DFT results

Within PET-OMAD-S (machine-learned potential), cubic silver oxide (space group Pn-3m) is found to have a mean atomic volume of 17 Å3/atom. Experimentally, Ag2O (Pn-3m) has a volume of 17.50 Å³/atom (diffraction).

Within GGA-PBE, Ni substituting for Zn (site 2 of 4) in MgZn2O3 (space group Cm) (1 in 12) is found to have a calculated largest spacing between adjacent energy levels near the Fermi level of 0.610 eV. Experimentally, MgZn2O3 (alloy, P63mc) has a band gap of 3.99 eV (film, optical transmission).

Within PET-OMat-S (machine-learned potential), neutral Ga_i in wurtzite gallium phosphide (36-atom host supercell, Ga-rich regime) is found to have an E_form of 2.4 eV.

MgCdS2O8 (space group Amm2) was studied in MACE-MPA-0 (machine-learned potential), where its Debye temperature (elastic) equals 406.6 K.